| Crystal | Symmetry | System | Method | Remark | Result | observed |
|---|---|---|---|---|---|---|
| TiGeO4 | Cmmm | - | Boltzmann equation in r2SCAN | - | off-diagonal share of κ_lat at 300 K with the r2SCAN meta-GGA 2.54 %; r2SCAN Boltzmann-transport lattice thermal conductivity anisotropy (highest/lowest direction) at 300 K 2.14; lattice contribution to the thermal conductivity along the least conducting axis at 300 K, calculated by solving the BTE with the r²SCAN functional 12.87 W/m-K; mode-averaged phonon linewidth normalized by frequency at 300 K with the r2SCAN meta-GGA 2.3 %; average lattice thermal conductivity at 300 K from the Boltzmann transport equation with r2SCAN 19.00 W/m-K | - |
| Cu3ZnW4O16 | P1 | - | Boltzmann equation in r2SCAN+U | - | κ_C/(κ_P + κ_C) at T = 300 K (r2SCAN+U phonon BTE) 12.00 %; r2SCAN+U BTE mode-averaged phonon linewidth normalized by frequency at 300 K 2.10 % | - |
| Al4SnO8 | C2/m | - | DFT-HSE06 | - | computed minimum direct energy gap 5.61 eV; mass density 4.30 g/cc; energy relative to competing phases 31 meV per atom | - |
| 1T-HfSe2 | P-3m1 | temperature: 600, bands: hse06, carriers: holes, doping: 19 | AMSET without the carriers' screening of phonons (r2SCAN's bands fitted to HSE06's, with spin-orbit coupling) | - | AMSET hole drift mobility at T = 600 K 20 cm²/Vs; AMSET hole mobility along the second-best axis at 600 K 24 cm²/Vs; POP share of the total hole scattering rate at 600 K (pure crystal) 97 %; inverse hole lifetime due to polar phonons in the impurity-free crystal at 600 K 187.1 per ps; hole mobility at p = 10¹⁹ cm⁻³ and 600 K (AMSET) 18 cm²/Vs; electrical conductivity σ computed with AMSET for 10¹⁹ cm⁻³ hole doping at 600 K 29 S/cm | - |
| RbNbO3(210) | P4mm | - | DFT-r2SCAN | - | surface formation energy 0.72 J/m² | - |
| CuGa2AsTe2 | I-4m2 | - | r2SCAN+rVV10, from the elastic constants | - | polycrystalline longitudinal sound velocity 4.28 km/s; shear-wave speed in the polycrystal 2.37 km/s; Debye temperature θ_D calculated from elastic constants 266 K | - |
| L12 ScPt3 | Pm-3m | - | DFT-r2SCAN | - | mass density 16.63 g/cc; energy relative to competing phases -134 meV per atom; cohesive energy E_c 6.39 eV atom⁻¹; electronic density of states at the Fermi level N(E_F) 0.73 per eV per atom | - |
| ScIn | P4/mmm | - | phonons alone in PBEsol, with the spins held in order, at 300 K | - | electronic mean free path ℓ (300 K, phonon scattering only) 9.0 nm; electron-phonon resistivity ρ_e-ph at T = 300 K 23.72 uOhm cm | - |
| AgGa5S8 | P-42m | - | an optimally tuned hybrid (PBE-based) | - | tuned short-range Fock exchange fraction α 30.0 %; Wannier function spread (tuning orbital) 2.03 Å² | - |
| Sr2ZnN2 | I4/mmm | - | DFT-r2SCAN | - | cell volume per atom 19.0 Å^3/atom | volume = 19.24 Å³/atom (diffraction) |
| Mn3Ga2Al | P4/mmm | - | DFT-r2SCAN | - | mass density 6.50 g/cc; energy relative to competing phases 2 meV per atom; cohesive energy E_c 3.42 eV atom⁻¹; electronic density of states at the Fermi level N(E_F) 0.34 per eV per atom | - |
| GaTi4N3 | P63/mmc | - | DFT-r2SCAN | - | resistivity × mean free path (ρλ) 49.5 10⁻¹⁶ Ω m²; resistivity × electron MFP, best axis 47.0 10⁻¹⁶ Ω m²; ρ_0λ along the worst transport axis 50.8 10⁻¹⁶ Ω m²; current spin polarization (I_maj − I_min)/(I_maj + I_min) 0.00 % | - |
| K2PbIn2O6 | C2/m | - | strained cells' levels (r2SCAN, without spin-orbit coupling) | - | electron DP constant 3.2 eV | - |
| In4SnSe8 | R3m | - | r2SCAN+rVV10 | - | mass density 5.75 g/cc; energy relative to competing phases 12 meV per atom; cohesive energy E_c 3.35 eV atom⁻¹ | - |
| Sc2GeN | P63/mmc | - | DFT-r2SCAN | - | cell volume per atom 15.4 Å^3/atom | - |
| BaTi4O9 | Pmmn | temperature: 300, mass of: Ba, mass: 10.0 | Boltzmann equation in the hybrid HSE06, with Ba's mass set to 10 | - | average lattice thermal conductivity at 300 K from the Boltzmann transport equation (HSE06, mass of one element changed) 3.11 W/m-K; lattice thermal conductivity along the most conductive direction at 300 K from the Boltzmann transport equation (HSE06, atomic mass of one element changed) 4.27 W/m-K; lowest directional κ_L at 300 K from the HSE06 phonon Boltzmann transport equation with one element's mass modified 2.50 W/m-K; κ_L,max/κ_L,min at 300 K (HSE06 phonon BTE, mass of one element altered) 1.71; average κ_L without isotope scattering at 300 K (HSE06 BTE, one element's mass modified) 3.12 W/m-K; mean relative phonon linewidth at 300 K (BTE, HSE06, one element's mass changed) 4.30 % | - |
| TiMoTc2(211) | Fm-3m | - | DFT-r2SCAN | - | surface formation energy 3.21 J/m² | - |
| Sc9Ni5Ge8(013) | Immm | no spin | DFT-r2SCAN | - | electron work function 3.81 eV | - |
| Mg2CdTe3 | Cc | - | DFT-r2SCAN | - | cell volume per atom 34.2 Å^3/atom | - |
| La3HgO2(001) | Immm | - | DFT-r2SCAN | - | surface formation energy 0.83 J/m² | - |
| Sc6FeTe2 | P-62m | (10-10) surface | DFT-r2SCAN | - | electron work function 3.23 eV | - |
| LaCuOTe(001) | P4/nmm | - | r2SCAN+rVV10 | - | surface formation energy 0.89 J/m² | - |
| Ca2Cu7Al3 | P2/m | - | DFT-r2SCAN | - | phonon-limited resistivity at 300 K along the most conductive direction (r2SCAN) 8.63 uOhm cm | - |
| Ti2GaSb3 | P-4m2 | - | Meep, on r2SCAN | - | wire-grid polarizer extinction ratio at 365 nm 41.9 dB; WGP transmission T (λ = 365 nm) 63 % | - |
| KAuSn(010) | Pnma | - | DFT-r2SCAN | - | electron work function 2.94 eV | - |
| AlGeTe3 | R-3 | temperature: 300 | Boltzmann equation in r2SCAN+rVV10 | - | average lattice thermal conductivity at 300 K from the Boltzmann transport equation with r2SCAN 3.84 W/m-K; lattice contribution to the thermal conductivity along the least conducting axis at 300 K, calculated by solving the BTE with the r²SCAN functional 1.14 W/m-K; r2SCAN Boltzmann-transport lattice thermal conductivity anisotropy (highest/lowest direction) at 300 K 4.56; mode-averaged phonon linewidth normalized by frequency at 300 K in r2SCAN with van der Waals corrections 2.2 %; wave-like tunneling fraction of the lattice thermal conductivity at 300 K from r2SCAN with van der Waals corrections 3.17 % | - |
| Ca3Al | Pnma | - | DFT-r2SCAN | the magnetic order is undecided | net spin moment 0.24 μ_B/atom | - |
| Ag2MgGeO4 | Pc | - | r2SCAN+rVV10 | - | computed energy band gap 0.96 eV | - |
| hexagonal BaAl2O4 | P63 | temperature: 300 | Boltzmann equation in PBEsol | - | average lattice thermal conductivity at 300 K from the Boltzmann transport equation (PBEsol) 1.36 W/m-K; lowest directional κ_L at 300 K from the PBEsol phonon Boltzmann transport equation 1.02 W/m-K; κ_L,max/κ_L,min at 300 K from the PBEsol phonon BTE 2.01; mean frequency-normalised phonon broadening at 300 K from Boltzmann transport with the PBEsol functional 5.19 %; interband tunnelling share of κ_lat at 300 K (Boltzmann equation, PBEsol functional) 62.18 % | - |
| alpha-Gd2Mo3O12 | - | temperature: 300 | Boltzmann equation in PET-OMat, on a structure that the potential relaxed and DFT didn't | - | average phonon broadening relative to mode frequency at 300 K from the BTE with a machine-learning force field 2.68 %; κ_C/(κ_P + κ_C) at 300 K (phonon BTE, ML potential) 19.20 %; 4-phonon scattering normalised by total scattering for heat-transporting modes at 300 K (phonon Boltzmann equation, MLFF) 5.1 %; mean free path above which phonons carry half of the heat at 300 K (Boltzmann transport, machine-learned potential) 18.3 nm | - |
| ZnBeO2 | I-42d | - | HSEsol | - | cell volume per atom 8.8 Å^3/atom | - |
| TmCu2Ge2 | I4/mmm | - | DFT-r2SCAN | - | mass density 9.00 g/cc; energy relative to competing phases -12 meV per atom; electronic density of states at the Fermi level N(E_F) 0.19 per eV per atom | - |